At the DFT-r2SCAN level, orthorhombic ordered Mg0.5Hg0.5Se [#31] shows a net spin moment of 0.00 μB per atom.

At the DFT-r2SCAN level, orthorhombic Ca7Pb3N2 [#65] shows a volume per atom of 24.5 Å3/atom.

According to r2SCAN+rVV10, cubic YSc3O6 [#206] has a maximum acousto-optical figure of merit n⁶p²/(ρv³) for longitudinal sound waves of 0.41 10⁻¹⁵ s³/kg, a largest Brillouin scattering figure of merit n⁷p²/ρv of 25.3 10⁻⁹ m² s/kg, a pressure derivative of the average refractive index (dn/dP) of 0.29 10⁻³ per GPa and a largest stress-optical coefficient of 5.67 per TPa.

According to DFT-r2SCAN, tetragonal SrRuB [#129] has an electron–phonon coupling constant times mean square phonon energy (r2SCAN, including any spin–orbit correction) of 295 meV² and a logarithmic average phonon frequency ω_log in r2SCAN, including any spin-orbit correction of 17.8 meV.

According to Ziman's formula (on r2SCAN's electron-phonon coupling, with PBEsol's spin-orbit correction), rhombohedral Sc4Bi3Se [#166] (spin-orbit: if heavy) has a temperature coefficient of the phonon-limited resistivity at 300 K of 0.359 % per K.

At the DFT-HSE06 level, cubic Rb2LiScF6 [#225] shows a Δn at 193 nm (HSE06 bands) of 0.000 and a n(193 nm, HSE06) of 1.56.

At the DFT-r2SCAN level, chalcopyrite-type ZnGeP2 shows a volume per atom of 19.9 Å3/atom. When it is measured, the volume is 20.05 Å³/atom (diffraction).

According to DFT-HSE06, orthorhombic K2AuP [#63] has a net spin moment of 0.00 μB per atom.

According to DFT-r2SCAN, monoclinic Cu2HgO4 [#14] has an E_form of -0.49 eV atom⁻¹.

At the r2SCAN+DMFT at 600 K with a fixed double counting level, Fe5Sn [P-3m1] shows a relative resistivity variation (assumed scattering rate 1/τ → 0.1/τ) of 4 %, a DMFT-calculated S²/ρ in the PM phase at 600 K of 0.0 μW/(cm K²) and a κe(600 K) from paramagnetic DMFT of 10.5 W/m-K.

According to r2SCAN+rVV10, orthorhombic ZnGeAsP [#24] has a mass density of 4.84 g/cm³, an energy above the convex hull of competing phases of 7 meV atom⁻¹ and a cohesive energy Ec of 3.33 eV atom⁻¹.

At the DFT-r2SCAN level, rhombohedral Ti2In2N [#166] shows a width of the photon-energy range with indefinite permittivity of 0.00 eV, a metric chroma (C*) of 2, a CIELAB L* of 79.8, an a* (CIE 1976 L*a*b*) of -2, a b* value of -1 and a minimum plasma frequency over polarization directions of 2.50 eV.

At the DFT-r2SCAN level, B3 MgO shows a hydrostatic charge constant (dh) of 0.0 pC/N, a maximum shear piezoelectric coefficient of 8.9 pC/N and a maximum thickness-shear electromechanical coupling coefficient k² of 12.2 %.

According to a thermal average over PBEsol's bands (fitted to HSE06's, with spin-orbit coupling), monoclinic SrSn3S4 [#6] has a hole conductivity effective mass (HSE06 bands) of 0.404 m_0.

At the r2SCAN+rVV10 level, the (101) face of chalcopyrite BeGeAs2 shows an E_surf of 1.12 J/m2.

According to r2SCANh, tetragonal ordered Mg0.5Hg0.5Te [#122] has an E_form of -0.66 eV atom⁻¹.

At the DD-RSH-CAM with spin-orbit coupling level, trigonal Ba3P6O6N8 [#147] shows a computed band gap Eg of 7.43 eV.

According to DFT-r2SCAN, the (321) face of TlSe-type TlInTe2 has an E_surf of 0.24 J/m2.

According to Boltzmann equation in the hybrid HSE06, with Mg's mass set to 65.4, orthorhombic MgGeN2 [#33] (temperature: 300, mass of: Mg, mass: 65.4) has a ⟨κl⟩ (300 K, BTE, HSE06, one element assigned a different mass) of 56.26 W/m-K, a lattice thermal conductivity along the most conductive direction at 300 K from the Boltzmann transport equation (HSE06, atomic mass of one element changed) of 58.04 W/m-K, a phonon thermal conductivity κph in the lowest-κ direction at 300 K, from the Boltzmann equation with the HSE06 hybrid functional and a modified mass for one element of 54.44 W/m-K, a ratio of maximum to minimum directional lattice thermal conductivity at 300 K from the Boltzmann transport equation with HSE06 and a modified atomic mass for one element of 1.07, a directionally averaged lattice thermal conductivity of the isotopically pure crystal at 300 K from the Boltzmann transport equation using HSE06, with an altered atomic mass for one element of 62.60 W/m-K and a mean relative phonon linewidth at 300 K (BTE, HSE06, one element's mass changed) of 0.55 %.

According to r2SCAN's bands with HSE06's correction to the gap (with spin-orbit coupling), orthorhombic Tl2P2S6 [#71] (temperature: 600, carriers: holes, doping: 19) has a computed band gap including spin-orbit coupling of 2.63 eV.

According to DFT-r2SCAN, NdFe4Sb12 [Im-3] has a rigidity modulus of 60 GPa and a Young's modulus (Y) of 143 GPa.

According to DFT-r2SCAN, Ga3BN4 [Pmn21] has a bulk elastic modulus of 232 GPa.

At the Eliashberg theory (on r2SCAN's linear response, with PBEsol's spin-orbit correction) level, Nb3Te [Pm-3n] shows an intrinsic coherence length ξ0 (r²SCAN, SOC-corrected where applicable) of 117 nm, an electron–phonon coupling constant times mean square phonon energy (r2SCAN, including any spin–orbit correction) of 262 meV² and a logarithmic average phonon frequency ω_log of 18.8 meV.

At the r2SCAN+U+rVV10 level, trigonal ScCrBr6 [#163] shows a relative weight of four-phonon processes in the scattering of heat-conducting phonons at 300 K (r2SCAN+U Boltzmann transport) of 8.6 % and a thermal-conductivity-weighted median phonon mean free path Λ50 at 300 K (Boltzmann transport, r2SCAN with Hubbard U) of 24.4 nm.